{"compound": "ordered Cd0.5Zn0.5O", "space_group": "P-6m2", "method": "r2SCAN", "density [g/cm³]": 6.367, "mean distance to the nearest neighbour [Å]": 2.137, "lattice constant a [Å]": 3.702, "lattice constant c [Å]": 4.610, "mean distance from the Cd site to its 5 nearest neighbours [Å]": 2.204}
{"compound": "Al2In2BiAs2Sb", "space_group": "Pmm2", "system": "-3% uniaxial strain along [010]", "method": "PBE+D3", "energy relative to the unstrained cell [meV/atom]": 5.732, "uniaxial stress, positive in tension [GPa]": -2.028}
{"compound": "monoclinic Li2ZrO3", "space_group": "C2/c", "system": "-0.5% biaxial strain in the (001) plane", "method": "PBE", "mean electron mass [m_e]": 0.77}
{"compound": "ordered Sn0.25Ge0.5Si0.25O2", "space_group": "Pmmm", "system": "+1.5% biaxial strain in the (001) plane", "method": "PBE0@PBE", "calculated smallest direct gap [eV]": 3.502}
{"compound": "half-Heusler TaFeSb", "method": "PBE", "remark": "doubtful", "energy of formation [eV/atom]": -0.30}
{"compound": "PbCaZrRuO6", "space_group": "F-43m", "method": "SevenNet-l3i5 (machine-learned potential)", "energy of formation [eV/atom]": -2.03}
{"compound": "Hf5InN6", "space_group": "C2/m", "method": "LAK", "calculated band gap [eV]": 0.00}
{"compound": "GaTe", "system": "sheet", "method": "PBE", "ionization energy [eV]": 5.30}
{"compound": "ZrVS4", "system": "2D form", "method": "PBE", "work function [eV]": 5.87}
{"compound": "Al6N5P", "space_group": "Cm", "method": "PET-OMat-S (machine-learned potential)", "remark": "without LO-TO splitting", "top optical phonon [cm-1]": 770}
{"compound": "GePbO2", "space_group": "P4mm", "system": "at 3 GPa", "method": "PBEsol", "lattice constant a [Å]": 3.706, "lattice constant c [Å]": 4.358, "density [g/cm³]": 8.649, "mean distance to the nearest neighbour [Å]": 2.111, "mean distance from the Ge site to its 4 nearest neighbours [Å]": 2.038}
{"compound": "LaB6", "space_group": "Pm-3m", "system": "at 8 GPa", "method": "r2SCAN", "volume [Å³/atom]": 9.8, "experimental value": "LaB6 (Pm-3m) at ambient pressure: volume = 10.26 Å³/atom (diffraction)"}
{"compound": "α-calcium fluoride", "system": "+0.75% uniaxial strain along [110]", "method": "PBE", "calculated band gap [eV]": 7.07, "experimental value": "unstrained CaF2 (Fm-3m): band gap = 12.5 eV"}
{"compound": "LiCaGa", "space_group": "P-6m2", "method": "r2SCAN+SOC", "volume [Å³/atom]": 23.3}
{"compound": "wurtzite zinc(II) oxide", "space_group": "P6_3mc", "system": "+1.5% biaxial strain in the (0001) plane", "method": "rigid-ion Morse (force field)", "energy relative to the unstrained cell [meV/atom]": 2.827, "mean in-plane stress, positive in tension [GPa]": 2.496}
{"compound": "LiRhGa2", "space_group": "Fm-3m", "method": "PET-OMAD-S (machine-learned potential)", "energy of formation [eV/atom]": -0.57}
{"compound": "barium cadmium tantalate (Ba3CdTa2O9)", "space_group": "P-3m1", "system": "-0.75% biaxial strain in the (0001) plane", "method": "PBE", "strain normal to the (0001) plane [%]": 0.603}
{"compound": "PbGePAs", "space_group": "R3m", "system": "at 8 GPa", "method": "PBE+D3(BJ)", "lattice constant a [Å]": 3.701, "lattice constant c [Å]": 24.27, "density [g/cm³]": 6.675, "mean distance to the nearest neighbour [Å]": 2.374, "shortest distance from As to its first shell of neighbours [Å]": 2.419, "longest distance from As to its first shell of neighbours [Å]": 2.419}
{"compound": "ordered ZnS0.8Se0.2", "space_group": "I-4m2", "system": "+2.4% biaxial strain in the (001) plane", "method": "mBJ", "mean electron mass [m_e]": 0.25}
{"compound": "PtCd3Se3Te", "space_group": "P4/mmm", "system": "on the lattice of PtGe3Se3Te", "method": "PBE", "remark": "doubtful", "density of states within about 0.2 eV of the Fermi level [states/eV per atom]": 0.265}
{"compound": "orthorhombic perovskite potassium niobium oxide", "method": "PBEsol", "volume [Å³/atom]": 12.8, "experimental value": "volume = 12.94 Å³/atom (diffraction)"}
{"compound": "B2 RuAl", "space_group": "Pm-3m", "system": "+2% biaxial strain in the (111) plane, other dimensions held", "method": "CHGNet 0.3.0 (machine-learned potential)", "lowest optical phonon at the zone centre (negative if imaginary) [cm⁻¹]": 116.2}
{"compound": "TaAlAs", "space_group": "C2", "method": "PET-OMat-S (machine-learned potential)", "lowest optical phonon at the zone centre (negative if imaginary) [cm⁻¹]": 65.69}
{"compound": "iron(II) chloride (FeCl2)", "space_group": "C2/m", "system": "-3% biaxial strain in the (001) plane", "method": "rev-vdW-DF2", "remark": "not the ground state", "lattice constant a [Å]": 6.027, "lattice constant b [Å]": 3.341, "lattice constant c [Å]": 6.214, "density [g/cm³]": 3.551, "mean distance to the nearest neighbour [Å]": 2.430, "shortest distance from Cl to its first shell of neighbours [Å]": 2.430, "experimental value": "unstrained FeCl2 (lawrencite, R-3m): density = 3.16 g/cm³ (specific gravity)"}
{"compound": "WGeSi", "space_group": "I4mm", "system": "-2% biaxial strain in the (001) plane", "method": "PBE", "calculated band gap [eV]": 0.00}
{"compound": "rutile titania", "method": "HSEsol", "calculated band gap [eV]": 3.36, "experimental value": "band gap = 3.1 eV (rutile, bulk)"}
{"compound": "Na2MnSnTe4", "space_group": "Cm", "system": "+5.4% shear strain between [010] and [100]", "method": "MACE-MPA-0 (machine-learned potential)", "energy relative to the unstrained cell [meV/atom]": 1.671, "shear stress [GPa]": 0.316}
{"compound": "TaNb3Co8", "space_group": "R3m", "system": "-1% biaxial strain in the (0001) plane", "method": "PET-OMat-S (machine-learned potential)", "energy relative to the unstrained cell [meV/atom]": 3.535, "mean in-plane stress, positive in tension [GPa]": -4.526}
{"compound": "VO", "space_group": "I4/mmm", "system": "at 8 GPa", "method": "PBE", "lattice constant a [Å]": 2.981, "lattice constant c [Å]": 4.206, "density [g/cm³]": 5.948, "mean distance to the nearest neighbour [Å]": 2.103, "shortest distance from O to its first shell of neighbours [Å]": 2.103, "longest distance from O to its first shell of neighbours [Å]": 2.108, "experimental value": "VO (Fm-3m) at ambient pressure: density = 5.758 g/cm³"}
{"compound": "Al4PAs3", "space_group": "P-43m", "method": "r2SCAN", "density [g/cm³]": 3.394, "mean distance to the nearest neighbour [Å]": 2.415, "lattice constant a [Å]": 5.624, "mean distance from the Al site to its 4 nearest neighbours [Å]": 2.436}
{"compound": "Ag5CuSn2", "space_group": "Pm", "system": "+2% uniaxial strain along [010], other dimensions held", "method": "r2SCAN", "density of states within about 0.4 eV of the Fermi level [states/eV per atom]": 0.264, "energy relative to the unstrained cell [meV/atom]": 3.135, "uniaxial stress, positive in tension [GPa]": 2.519}
{"compound": "rutile stannic oxide", "system": "-1.5% uniaxial strain along [001]", "method": "HSE06@PBE", "calculated smallest direct gap [eV]": 2.829, "experimental value": "unstrained SnO2 (rutile, P42/mnm): band gap = 3.8 eV (powder, UV-vis-NIR diffuse reflectance)"}